DFT results

## tetragonal Ti2LaKO6 (No. 123)
LDA results
remark: doubtful
hole mass (harmonic mean over directions): 1.156 m_e

## orthorhombic GeSi2O6 (No. 21)
vdW-DF-cx results
mean electron effective mass: 0.70 m_e

## In2Bi2Se3TeS2, 2D sheet
PBEsol results
remark: doubtful
electron affinity: 4.79 eV

## anhydrite (CaSO4), (001) plane strained biaxially by -0.8%
PBEsol results
lattice constant a: 6.938 Å
lattice constant b: 6.134 Å
lattice constant c: 7.021 Å
density: 3.026 g/cm³
mean distance to the nearest neighbour: 1.627 Å
shortest distance from Ca to its first shell of neighbours: 2.347 Å
expt.: CaSO4 (Cmcm): a = 6.993, b = 6.241, c = 7.001 Å (diffraction, on the paper's own axes); unstrained CaSO4 (orthorhombic, Cmcm): density 2.96 g/cm³ (298 K)